Calculated properties

When ordered Sn<sub>0.5</sub>Si<sub>0.125</sub>Ge<sub>0.375</sub> (No. 160) is calculated with PET-OMat-S (machine-learned potential), the volume is 29.6 Å³ per atom.
We ran PET-OMat-S (machine-learned potential) on AgLa<sub>2</sub>NiSb<sub>2</sub> (No. 187) and found that its bulk modulus is 70 GPa.
We ran r²SCAN on rock-salt MgTe and found that its Poisson's ratio (Hill average) is 0.224, its longitudinal speed of sound in a polycrystal is 4.475 km/s, its transverse speed of sound in a polycrystal is 2.669 km/s and its elastic Debye temperature is 295.9 K.
We ran r²SCAN on SrGaB2S5O (P1, No. 1) and found that its energy of formation is -1.09 eV per atom.
We ran DFT-LDA on YbCo2 (Fd-3m) (+1% biaxial strain in the (001) plane) (remark: doubtful) and found that its volume is 13.0 Å³ per atom. As measured, unstrained YbCo2 (Fd-3m) has a volume of 15.04 Å³/atom (diffraction).
We ran GGA-PBEsol on Cd<sub>2</sub>HgS<sub>4</sub>Zn (No. 111) and found that its hole mass (harmonic mean over directions) is 0.235 m_e, its shear modulus (Hill average) is 20.35 GPa, its Young's modulus (Hill average) is 55.28 GPa, its highest zone-centre vibration of the computed cell is 296.5 cm⁻¹, its energy of mixing from Cd3HgS4 and Zn3HgS4 in the P-43m structure is 4.201 meV/atom and its Poisson's ratio (Hill average) is 0.358.
When CuSnTiZn (No. 47) is calculated with r²SCAN, the volume is 15.9 Å³ per atom.
We ran DFT-LDA on Fe<sub>2</sub>O<sub>6</sub>Sr (No. 162) (remark: not the ground state) and found that its net moment is 0.63 μB per atom.